Q: What does PET-OMAD-S (machine-learned potential) give for In4GaSb5 (space group Imm2) (+2.4% uniaxial strain along [001])?
A: The atomic volume is 33.5 Å³ per atom.

Task: estimate the PET-MAD-S 1.6 (machine-learned potential) result for ZnBi5 (space group P-62m) (at 6 GPa) (remark: doubtful: it relaxed to a cell whose proportions differ from the given one's by over 8%).
Answer: atomic volume 27.1 Å³ per atom

Q: What does LDA give for VTaN2 (space group P-3m1)?
A: The atomic volume is 9.4 Å³ per atom.

Task: estimate the PBEsol result for RbLaPdO3 (space group Imm2).
Answer: atomic volume 15.6 Å³ per atom

Q: What does PET-MAD-S 1.6 (machine-learned potential) give for SnSi7 (space group P3m1)?
A: The atomic volume is 21.8 Å³ per atom.

Q: What does r2SCAN give for SrHfO3 (space group P4/mbm) (-1.5% uniaxial strain along [110])?
A: The atomic volume is 13.5 Å³ per atom.

When Si (Fd-3m) is measured, the volume is 20.02 Å³/atom (diffraction).
Task: estimate the MACE-MPA-0 (machine-learned potential) result for R8 silicon (remark: doubtful: this method may have relaxed the cell to another structure than the given one).
Answer: atomic volume 18.4 Å³ per atom

Q: What does PET-MAD-S 1.6 (machine-learned potential) give for Ti2CN (space group R-3m) (+1.5% uniaxial strain along [1-100])?
A: The atomic volume is 9.9 Å³ per atom.

Task: estimate the revPBE result for NiCuAl2 (space group P4/mmm) (+3% uniaxial strain along [001]).
Answer: atomic volume 13.0 Å³ per atom

Task: estimate the PBE result for ZrTa (space group Cmmm).
Answer: atomic volume 20.2 Å³ per atom

Q: What does PET-OMAD-S (machine-learned potential) give for Ga3AsSb2 (space group P3m1)?
A: The atomic volume is 26.5 Å³ per atom.

Task: estimate the PET-OMat-S (machine-learned potential) result for Ga5Sb4As (space group R3m).
Answer: atomic volume 28.8 Å³ per atom

Q: What does PET-OMAD-S (machine-learned potential) give for Sr2TiZrO6 (space group P4/mmm) (at 1.5 GPa)?
A: The atomic volume is 12.9 Å³ per atom.

In experiments on unstrained RuSb2 (Pnnm), the volume is 21.05 Å³/atom (diffraction).
Q: What does SCAN give for marcasite-type RuSb2 (space group Pnnm) (-2.4% biaxial strain in the (001) plane)?
A: The atomic volume is 20.4 Å³ per atom.

Q: What does SevenNet-l3i5 (machine-learned potential) give for KMnS2 (space group C2/c) (+0.8% uniaxial strain along [100])?
A: The atomic volume is 24.0 Å³ per atom.

Task: estimate the PBEsol result for tantalum arsenide (space group I41md).
Answer: atomic volume 17.1 Å³ per atom